DFT results

With r²SCAN, we obtain for the (100) Ag4Cu surface (I4/m, tetragonal) (film 9.5 angstroms in thickness) a surface energy σ of 1.19 J m-2.
With HSE, we obtain for the V_Te (q = 0) defect in PtGeTe (Pca2_1, orthorhombic) (calculated in a cell of 24 atoms) a calculated widest band gap in the vicinity of the Fermi level of 0.250 eV and a calculated electronic gap between occupied and empty levels of 0.250 eV.
With HSE, we obtain for SrLa2Mg3Pd6Hg3 (F222) a density of states within about 0.4 eV of the Fermi energy of 0.415 states/eV per atom.
With HSE, we obtain for the (100) ScSbTe surface (I4/mmm, tetragonal) (film 6.2 angstroms in thickness) (remark: doubtful: it includes the strain energy of another functional's geometry) a surface energy σ of 0.75 J m-2.
Calculations on the Ir_Pt defect in A15 Ti3Pt (1 in every 8 substituted) with GGA-PBEsol yield a density of states within about 0.4 eV of the Fermi energy of 1.226 states/eV per atom.
With TM, we obtain for the Si_In defect (next to 4 P) in In4NP3 (Amm2, orthorhombic) (1 in every 16 substituted) a calculated electronic gap between occupied and empty levels of 0.000 eV.
With LDA, we obtain for the (0001) hcp elemental barium surface (film 7.1 angstroms in thickness) a surface energy σ of 0.41 J m-2.
Calculations on the (110) MnPt3Cu surface (Cmcm, orthorhombic) (film 7.6 angstroms in thickness) with GGA-PBEsol (remark: not the ground state) yield a surface energy σ of 2.40 J m-2.
With r²SCAN, we obtain for Ba3FeBi2O9 (P-3m1, trigonal) a density of states within about 0.4 eV of the Fermi energy of 0.087 states/eV per atom, a spin polarization near the Fermi level of -23.60 % and a largest on-site spin moment of 3.872 μ_B.
Calculations on a free-standing 2D crystal of bismuth selenide iodide (P2_1/m, monoclinic) (3-layer stack) with rVV10 yield an electron affinity of 4.89 eV. In experiments on BiSeI (Pnma), the electron affinity is 4.1 eV (film, UPS ionisation energy minus the measured optical gap).
Calculations on Ta4Nb2TiC7 (Cm, monoclinic) with LDA yield a density of states within about 0.4 eV of the Fermi energy of 0.352 states/eV per atom.
With r²SCAN, we obtain for Al4GaSb3Se3 (Pmm2, orthorhombic) a hole effective mass (harmonic mean over directions) of 0.244 m0 and an alloy formation enthalpy from the Pmm2 parent compounds Al5Sb3Se3 and Ga5Sb3Se3 of -24.56 meV per atom.